First-principles data

Calculations on lutetium fluoride [P3̄m1, no. 164] with PET-MAD-S 1.6 (machine-learned potential) yield an atomic volume of 13.7 Å3/atom. With LDA, we obtain for the (111) Zr₃Al surface [Pm3̄m, no. 221] (t_film = 7.5 Å) an electron work function of 4.28 eV. Calculations on TaNbC₂ [P4/mmm, no. 123] with LDA yield an electronic density of states near the Fermi level (within about 0.2 eV) of 0.338 states/eV per atom and a mean Fermi speed of 8.612 10⁵ m/s. With GGA-PBE, we obtain for TaSiAs [P4/nmm, no. 129] an electronic density of states near the Fermi level (within about 0.2 eV) of 0.244 states/eV per atom. With GGA-PBEsol, we obtain for the neutral point defect V_{Sc} in scandium tantalate [Cmmm, no. 65] (24-atom simulation cell, -3% equibiaxial strain parallel to (100), a {110} plane of the underlying tetragonal lattice) a maximum local spin moment of 0.573 μ_B. Calculations on TiV₃Al₂C₂ [P3m1, no. 156] with revPBE yield an electronic density of states near the Fermi level (within about 0.4 eV) of 0.509 states/eV per atom. With RPBE, we obtain for the neutral point defect V_{Si} (10-fold site) in TiCoGe₂Si₂ [R3m, no. 160] (24-atom cell, μ_i = μ_i(pure element)) (remark: doubtful: it includes the strain energy of another functional's geometry) a defect formation energy of 1.55 eV. With GGA-PBE, we obtain for the neutral point defect Ge_{Sn} in SnSi₂Ge₃ [P3m1, no. 156] (24-atom cell, μ_i = μ_i(pure element)) (remark: doubtful: it includes the strain energy of another functional's geometry) a defect formation energy of -0.55 eV. With GGA-PBE, we obtain for SnSi₅ [P3m1, no. 156] an elastic modulus C44 of 45.48 GPa, an isotropic Poisson ratio (VRH) of 0.221, a Vickers hardness H_V from an empirical formula of 7.721 GPa, a longitudinal sound velocity v_l (polycrystalline) of 6.738 km/s, a shear sound speed (polycrystalline) of 4.030 km/s and a Debye characteristic temperature from elastic data of 468.4 K. With GGA-PBE, we obtain for the (010) β-tungsten diphosphide surface (t_film = 16.6 Å) an electronic density of states near the Fermi level (within about 0.2 eV) of 0.323 states/eV per atom. Calculations on the (110) Li₂AgGe surface [Fm3̄m, no. 225] (t_film = 4.4 Å) with r²SCAN yield an electronic density of states near the Fermi level (within about 0.2 eV) of 0.445 states/eV per atom. Calculations on ZrGeO4 [I41/a] with GGA-PBEsol (remark: doubtful) yield a unit-cell parameter c of 10.54 Å. When ZrGeO4 (I41/a) is measured, a = 4.866, c = 10.55 Å. Calculations on the point defect In_{Ga} (site 2 of 5) in Ga₅AlN₆ [Cm, no. 8] (1-in-20 replacement) with GGA-PBEsol (remark: doubtful: it includes the strain energy of another functional's geometry) yield an energy of substitution of 1.64 eV. Calculations on Pb₄Sn₄S₄Te₃Se [I4/mmm, no. 139] with LDA (remark: doubtful: the cell and its end members may not have kept one structure) yield a PbSnSSe–PbSnSTe mixing energy (P4/mmm endmembers as reference) of 0.673 meV per atom. Calculations on Ga₃Al₃As₂P₄ [Cm, no. 8] with SevenNet-l3i5 (machine-learned potential) yield a B_0 of 74 GPa. Calculations on W₂Mo₂Se₆TeS [P3m1, no. 156] with optB88-vdW (remark: doubtful: the cell and its end members may not have kept one structure) yield a WMoSe₃Te–WMoSe₃S mixing energy (P3m1 endmembers as reference) of 7.851 meV per atom.